cubic KMnF3 was studied in LDA (remark: in its own antiferromagnetic order), where its net moment equals 0.00 μB/atom.

B1 RbBr was studied in BLYP, where its volume equals 45.7 Å³/atom. In experiments on it, the volume is 40.65 Å³/atom (diffraction).